Simulation summary

Calculations on an atomically thin sheet of ZnSn3O4 (I4mm) (2 layers) with PBE+D3(BJ) yield a hole mass (harmonic mean over directions) of 1.200 m_e. With optB86b-vdW, we obtain for ordered InSe0.5S0.5 (P-3m1) a hole mass (harmonic mean over directions) of 0.168 m_e. With PBE, we obtain for Pb2SnGeCl8 (Pm) a hole mass (harmonic mean over directions) of 2.405 m_e and a highest zone-centre vibration of the computed cell of 273.1 cm⁻¹. With r²SCAN+rVV10, we obtain for Mg2CdZn3S3Se3 (P31m) a hole mass (harmonic mean over directions) of 0.518 m_e, a shear modulus (Hill average) of 22.48 GPa, a Young's modulus (Hill average) of 60.21 GPa, a highest zone-centre vibration of the computed cell of 356.6 cm⁻¹ and an energy of mixing from MgZnSSe and CdZnSSe in the P3m1 structure of -1.182 meV/atom. Calculations on ordered Ga0.75In0.25N (Cm) with mBJ yield a hole mass (harmonic mean over directions) of 0.655 m_e. With LDA, we obtain for a sheet of MoSeTe (P-3m1) (4 layers) a hole mass (harmonic mean over directions) of 0.829 m_e. With r²SCAN+D3(BJ), we obtain for a sheet of Zr2SSe3 (Cm) (3 layers) a hole mass (harmonic mean over directions) of 0.219 m_e. Calculations on Sn3PtSe8 (C2/m) with rev-vdW-DF2 (remark: doubtful: the gap is so narrow that the bands may be inverted) yield a hole mass (harmonic mean over directions) of 0.231 m_e. With rSCAN, we obtain for BeCd4Se2Te3 (Cm) a hole mass (harmonic mean over directions) of 0.275 m_e. Calculations on an atomically thin sheet of WS2 (tungsten(IV) sulfide) (P6_3/mmc) (3 layers) with PBEsol yield a hole mass (harmonic mean over directions) of 0.690 m_e. With GLLB-SC, we obtain for Mo4S3Te4Se (Pm) a hole mass (harmonic mean over directions) of 1.677 m_e. With PBE, we obtain for BaSnO2 (P2_1/c) a hole mass (harmonic mean over directions) of 0.817 m_e. With PBE+D3, we obtain for GaAl3As2Sb2 (Pm) a hole mass (harmonic mean over directions) of 0.140 m_e, a shear modulus (Hill average) of 34.99 GPa, a Young's modulus (Hill average) of 87.50 GPa, a Poisson's ratio (Hill average) of 0.250, a Vickers hardness (empirical estimate) of 5.283 GPa and a longitudinal speed of sound in a polycrystal of 4.958 km/s. With PBEsol, we obtain for InGaO3 (R3c) a hole mass (harmonic mean over directions) of 1.553 m_e. With rev-vdW-DF2, we obtain for SnSi2Ge3 (Pmn2_1) (remark: doubtful: the gap is so narrow that the bands may be inverted) a hole mass (harmonic mean over directions) of 0.042 m_e. Calculations on Sn2GeSi9 (P31m) with PBE (remark: doubtful: the gap is so narrow that the bands may be inverted) yield a hole mass (harmonic mean over directions) of 0.180 m_e. With LAK, we obtain for Mg6SiSnGe (Imm2) a hole mass (harmonic mean over directions) of 0.214 m_e. Calculations on K2Ag4Cl4IBr (Pm) with AM05 yield a hole mass (harmonic mean over directions) of 3.365 m_e. Calculations on orthorhombic germanium(II) sulfide (Pnma) with rev-vdW-DF2 (remark: doubtful) yield a hole mass (harmonic mean over directions) of 0.455 m_e. When it is measured, the hole mass is 1.59 m_e (orthorhombic layered, along b, 77 K, ARPES). With r²SCAN, we obtain for Mg2SnS3 (Immm) a hole mass (harmonic mean over directions) of 0.239 m_e, a shear modulus (Hill average) of 38.84 GPa, a Young's modulus (Hill average) of 98.17 GPa, a Poisson's ratio (Hill average) of 0.264 and a longitudinal speed of sound in a polycrystal of 5.797 km/s. With SCAN, we obtain for K2BiSbF12 (Cmmm) (remark: doubtful) a hole mass (harmonic mean over directions) of 6.364 m_e. Calculations on SnGeSSe (Pmc21) with LDA yield a hole mass (harmonic mean over directions) of 0.461 m_e, a shear modulus (Hill average) of 26.50 GPa, a Young's modulus (Hill average) of 65.68 GPa and a Poisson's ratio (Hill average) of 0.239. Calculations on Bi2Sb2Se3Te3 (Cm) with PBE+D3(BJ) (remark: doubtful: the gap is so narrow that the bands may be inverted) yield a hole mass (harmonic mean over directions) of 0.147 m_e. Calculations on Cu4Mn2SiGeS8 (Pm) with PBE yield a hole mass (harmonic mean over directions) of 0.478 m_e, a largest spin moment on one atom of 4.175 μB and an energy of mixing from Cu2MnGeS4 and Cu2MnSiS4 in the Pmn21 structure of 0.858 meV/atom. Calculations on an atomically thin sheet of ordered MoS1.5Te0.5 with LDA yield a hole mass (harmonic mean over directions) of 1.490 m_e. Calculations on MgGa2SnN4 (Pm) with PBEsol (remark: doubtful) yield a hole mass (harmonic mean over directions) of 0.497 m_e. With PBE, we obtain for an atomically thin sheet of HfSnMoS6 (remark: doubtful: the gap is so narrow that the bands may be inverted) a hole mass (harmonic mean over directions) of 0.327 m_e. With GLLB-SC, we obtain for Cd2Zn2Se3S (Fmm2) a hole mass (harmonic mean over directions) of 0.293 m_e. With PBEsol, we obtain for SrCa3O4 (C2/m) a hole mass (harmonic mean over directions) of 0.826 m_e, a shear modulus (Hill average) of 72.27 GPa and a Young's modulus (Hill average) of 177.3 GPa. With r²SCAN+rVV10, we obtain for GeSb2Se4 (R3m) a hole mass (harmonic mean over directions) of 0.164 m_e. With optB88-vdW, we obtain for CdI2-type hafnium(IV) selenide a hole mass (harmonic mean over directions) of 0.305 m_e. With r²SCAN+rVV10, we obtain for BiSbTe3 (R3m) a hole mass (harmonic mean over directions) of 0.131 m_e. Experimentally, BiSbTe3 (R-3m) has a hole mass of 0.14 m_e (single crystal, cyclotron mass, field normal to sample surface, p-type metallic sample, Shubnikov-de Haas oscillations).